| Crystal | Space group | Case | Theory | Remark | E_f [eV per atom] | measured |
|---|---|---|---|---|---|---|
| ordered Sn0.5Ge0.5Se0.5Te0.5 | P4/mmm | - | DFT-PBE | doubtful: it includes the strain energy of another functional's geometry | -0.16 | - |
| cubic HfO2 | Fm-3m | - | SCAN | doubtful: it includes the strain energy of another functional's geometry | -3.83 | HfO2 (phase not stated): formation enthalpy -1120 kJ/mol, or -3.87 eV/atom (298 K) |
| TiMo3S4Se4 | Pm | - | vdW-DF-cx | doubtful: it includes the strain energy of another functional's geometry | -0.97 | - |
| Ga6N3P2As | P3m1 | - | DFT (LDA) | doubtful: it includes the strain energy of another functional's geometry | -0.25 | - |
| ordered Na0.75Rb0.25F | Imma | Imma ordered phase, 50% dissimilar pairs | PBE+D3 | - | -2.65 | - |
| InScSTe2 | - | 2D sheet | PET-OMAD-S (machine-learned potential) | - | -0.88 | - |
| InGa3Al2As6 | P3m1 | - | SCAN | doubtful: it includes the strain energy of another functional's geometry | -0.43 | - |
| cubic SnTiO3 | Pm-3m | - | DFT-PBE | - | -2.16 | - |
| ordered Hf0.5Ti0.5O2 | Pc | - | rSCAN | doubtful: it includes the strain energy of another functional's geometry | -3.64 | HfTiO4 (orthorhombic alpha-PbO2 type, disordered, Pbcn): formation enthalpy -2034 kJ/mol, or -3.513 eV/atom (powder, 298 K, oxide-melt solution calorimetry with tabulated oxide enthalpies) |
| zirconium monosilicide | P63/mmc | - | PET-MAD-S 1.6 (machine-learned potential) | - | -0.28 | ZrSi (phase not stated): formation enthalpy -35.3 kcal/mol (298 K) |
| ordered Hf0.5Ti0.5SeTe | - | 2D sheet | AM05 | - | -0.99 | - |
| ordered Sn0.2Ge0.8S0.2Te0.8 | R3m | - | r2SCAN+rVV10 | doubtful: it includes the strain energy of another functional's geometry | -0.13 | - |